First-principles data

## Cd₃SSe₂ (Immm, orthorhombic)
HSE06 results
calculated smallest direct gap: 0.424 eV

## Ca₃AlO (Pm3̄m, cubic)
MACE-MPA-0 (machine-learned potential) results
remark: without LO-TO splitting
highest zone-center phonon: 260 cm⁻¹

## Cu₂Ga₂S₃Se (R3m, rhombohedral)
HSE06+D3(BJ) results
calculated band gap: 0.00 eV
measured: CuGaS1.5Se0.5 (alloy, I-42d): optical gap = 2.14 eV (temperature not clearly stated, probably 77 K, absorption)

## MgZn₃Hg₂S₅Se (Cm, monoclinic)
HSE06 results
volume: 22.8 Å³ per atom

## PbRuTeO₆ (P312, trigonal), at 10 GPa
HSE06 results
calculated band gap: 1.67 eV

## Hg₃SSe₂ (P31m, trigonal)
Stillinger-Weber (force field) results
shear modulus (Hill average): 20.45 GPa
Young's modulus (Hill average): 54.77 GPa
elastic constant C11: 85.58 GPa
elastic constant C12: 44.44 GPa
elastic constant C13: 40.12 GPa
elastic constant C33: 89.58 GPa

## Pb₄CdSe₅ (I4/m, tetragonal)
HSE06 results
calculated band gap: 1.20 eV

## Y₂CN₂O₂ (P6₃/mmc, hexagonal), +1.5% uniaxial strain along [0001]
r2SCAN results
mean transverse strain: -0.452 %

## SrSi₂ (P6₃/mmc, hexagonal)
PBEsol results
volume: 22.2 Å³ per atom
measured: SrSi2 (P4332): volume = 23.26 Å³/atom (diffraction)

## γ-TiAl (P4/mmm)
r2SCAN results
lattice constant a: 2.816 Å
lattice constant c: 4.049 Å
density: 3.872 g/cm³
mean distance to the nearest neighbour: 2.816 Å
measured: TiAl (tetragonal P4/mmm): a = 2.826, c = 4.074 Å (phase in multiphase Dy-doped Ti-Al alloy, XRD Rietveld refinement); TiAl (γ, tetragonal, P4/mmm): density = 3.84 g/cm³

## InVO₄-V, +1.5% biaxial strain in the (100) plane, other dimensions held
HSE06 results
calculated band gap: 2.95 eV

## TaNbO2Br4I2 (Cm), -0.8% uniaxial strain along [001]
HSEsol results
calculated band gap: 1.71 eV

## Pd₃Au (I4/mmm, tetragonal), at 4 GPa
HISS results
remark: doubtful: it relaxed to a cell whose proportions differ from the given one's by over 8%
lowest optical phonon at the zone centre (negative if imaginary): 124.1 cm⁻¹

## CdIn₂GeN₄ (I4̄2m, tetragonal)
PET-OMat-S (machine-learned potential) results
volume: 14.8 Å³ per atom

## LaCuO₂ (P6₃/mmc, hexagonal)
PBEsol+U results
lowest optical phonon at the zone centre (negative if imaginary): 31.64 cm⁻¹

## L11 PtCu (R-3m), at 6 GPa
PBEsol results
volume: 13.1 Å³ per atom

## ScAlO₃ (Pmc2₁, orthorhombic)
r²SCAN+rVV10 results
electron effective mass: 1.50 electron masses

## CsCuC₂ (P4/mmm, tetragonal)
r²SCAN+SOC results
volume: 28.2 Å³ per atom

## MnCoPtNi (Pmmm, orthorhombic), +0.75% biaxial strain in the (001) plane
optB86b-vdW results
volume: 12.2 Å³ per atom

## Sc₂Zr₂FeRuCo₂ (I4mm, tetragonal)
AM05 results
formation energy: -0.37 eV per atom

## NbAl₂Mn₃ (P4/mmm, tetragonal)
r2SCAN results
remark: without LO-TO splitting
highest zone-center phonon: 297 cm⁻¹

## RbGeSbBr6 (P312)
optB88-vdW results
remark: doubtful: it relaxed to a cell whose proportions differ from the given one's by over 8%
lowest optical phonon at the zone centre (negative if imaginary): -26.18 cm⁻¹

## CaTiZnGa (F4̄3m, cubic)
SCAN+rVV10 results
formation energy: -0.18 eV per atom

## K2NiF4-type Rb2MgF4 (I4/mmm), +1% uniaxial strain along [100]
r2SCAN results
volume: 16.3 Å³ per atom

## InGa₅BAs₇ (R3m, rhombohedral), +3% uniaxial strain along [0001]
PBEsol results
energy relative to the unstrained cell: 8.438 meV/atom
uniaxial stress, positive in tension: 4.058 GPa

## K₂SCl₆ (Fm3̄m, cubic)
HLE17 results
calculated smallest direct gap: 2.650 eV

## K₂NaLiZn₂Se₄ (C222, orthorhombic)
PBEsol results
volume: 23.9 Å³ per atom

## VNiPt₂ (P4/mmm, tetragonal)
PBEsol results
density of states within about 0.2 eV of the Fermi level: 1.004 states/eV per atom
mean Fermi velocity: 2.388 10⁵ m/s
spin polarisation near the Fermi level: 81.54 %
shear modulus (Hill average): 123.0 GPa
Young's modulus (Hill average): 318.6 GPa
elastic constant C11: 381.3 GPa

## InAlPSb (Pmm2, orthorhombic), at 1 GPa
r2SCAN results
longest distance from Al to its first shell of neighbours: 2.627 Å
change in volume: -1.557 %

## Rb₂InBiI₆ (R3̄, rhombohedral), -2.4% biaxial strain in the (11-20) plane
r2SCAN results
volume: 47.4 Å³ per atom

## Al₅P₂AsN₂ (I4̄m2, tetragonal), at 1.5 GPa
vdW-DF3-opt1 results
volume: 16.0 Å³ per atom

## Ge5Si3 (R3m)
MACE-MPA-0 (machine-learned potential) results
lowest optical phonon at the zone centre (negative if imaginary): 61.32 cm⁻¹